| crystal | symmetry | system | expt. | functional | theoretical electronic band gap [eV] |
|---|---|---|---|---|---|
| RuIrCo2 | C2/m | +1.6% uniaxial strain along [010], other dimensions held | - | PBE | 0.00 |
| cubic KCdF3 | Pm-3m | - | - | HSE06 | 5.05 |
| ordered GaTe0.5Se0.5 | R3m | - | GaTe0.5Se0.5 (alloy, monoclinic, C2/m): band gap = 1.8 eV (nanostructure, photoluminescence) | PBE+D3 | 0.28 |
| MgCd2ZnSe4 (magnesium cadmium zinc selenide) | Amm2 | uniaxial strain ∥ [100]: -2.4% | - | HSE06@PBE | 1.90 |